Q: What does DFT-HSE06 give for a 2D form of tin oxide SnO?
A: The calculated energy band gap is 3.35 eV.

Q: What does HSE06@PBE give for the lead tin sulfide PbSnS2 (space group R-3m, No. 166)?
A: The calculated energy band gap is 0.00 eV.
In experiments on PbSnS2 (Pnma), the optical gap is 1.05 eV.

Q: What does DFT-PBEsol give for the (001) surface of Ru-Al compound RuAl (space group P213, No. 198) (4.8 Å slab)?
A: The calculated energy band gap is 0.00 eV.
Experimentally, bulk RuAl (Pm-3m) has a band gap of 0 eV (metallic, no gap).

Q: What does DFT-HSE06 give for Y3InGa3AlN8 (space group Pm, No. 6)?
A: The calculated energy band gap is 2.20 eV.

Q: What does HSE06@PBE give for a 2D form of GeSi3H (outermost H replaced by F)?
A: The calculated energy band gap is 1.06 eV.

Q: What does DFT-PBE give for the (11-20) surface of InGaNAs (space group P3m1, No. 156) (7.5 Å slab)?
A: The calculated energy band gap is 0.62 eV.

Q: What does PBE+D3(BJ) give for SiPb (space group P63mc, No. 186)?
A: The calculated energy band gap is 0.00 eV.

Q: What does HSE06@PBE give for the (11-20) surface of MgSnSSe (space group R3m, No. 160) (3.9 Å slab)?
A: The calculated energy band gap is 3.04 eV.

Q: What does DFT-r2SCAN give for the (110) surface of Co-Ti compound CoTi (space group Pm-3m, No. 221) (8.3 Å slab) (remark: doubtful)?
A: The calculated energy band gap is 0.00 eV.
In experiments on bulk CoTi (Pm-3m), the band gap is 0 eV (a metal, no gap).

Q: What does DFT (LDA) give for the (11-20) surface of indium gallium aluminum antimonide InGa2Al2Sb5 (space group R3m, No. 160) (6.7 Å slab)?
A: The calculated energy band gap is 0.16 eV.

Task: estimate the DFT-PBEsol result for the (010) surface of Mo3WSi8 (space group Immm) (11.8 Å film).
Answer: calculated energy band gap 0.00 eV

Q: What does rev-vdW-DF2 give for SnGeSSe (space group Pmc21, No. 26)?
A: The calculated energy band gap is 0.50 eV.

Q: What does HSE06@PBE give for the magnesium cadmium zinc oxide MgCdZnO3 (space group Cm, No. 8)?
A: The calculated energy band gap is 2.44 eV.

Q: What does DFT-PBE give for the (100) surface of cobalt manganese arsenide CoMnAs2 (space group Pmn21, No. 31) (6.9 Å slab)?
A: The calculated energy band gap is 0.00 eV.

Q: What does HSE06@PBE give for GeSi2N4 (space group P21/m, No. 11)?
A: The calculated energy band gap is 5.08 eV.

Q: What does DFT-PBEsol give for the (100) surface of rubidium copper telluride RbCuTe (space group P4/nmm, No. 129) (7.1 Å slab)?
A: The calculated energy band gap is 0.91 eV.

Task: estimate the DFT-PBE result for the (11-20) surface of ZnHgSSe (space group P3m1, No. 156) (4.1 Å slab).
Answer: calculated energy band gap 2.06 eV

Q: What does r2SCAN+D3(BJ) give for a 2D form of ordered Hf0.8Ti0.2Se2 (space group C2/m, No. 12) (number of layers: 2)?
A: The calculated energy band gap is 0.39 eV.

Q: What does HSE06@PBE give for SiO2 (space group P6222)?
A: The calculated energy band gap is 7.45 eV.
In the lab, SiO2 (amorphous) shows a band gap of 8.9 eV (approximate).

Task: estimate the HSE06@PBE result for WSSe (space group R3m, No. 160).
Answer: calculated energy band gap 1.26 eV
As measured, WSSe (R3m) has an optical gap of 1.77 eV (film, 1 layer, 295 K, micro-photoluminescence peak).

Task: estimate the PBE+D3 result for β-GaN.
Answer: calculated energy band gap 1.71 eV
In the lab, it shows a band gap of 3.3 eV (zincblende, low temperature).

Q: What does HSE06@PBE give for the (001) surface of GeSiN2O (space group P21, No. 4) (9.6 Å slab)?
A: The calculated energy band gap is 4.14 eV.

Task: estimate the DFT-PBEsol result for Sc2Pb4NbBiO12 (space group Pmm2).
Answer: calculated energy band gap 0.79 eV

Task: estimate the HSE06@PBE result for a 2D form of Sb2Se2Te (space group R3m, No. 160) (number of layers: 3).
Answer: calculated energy band gap 0.26 eV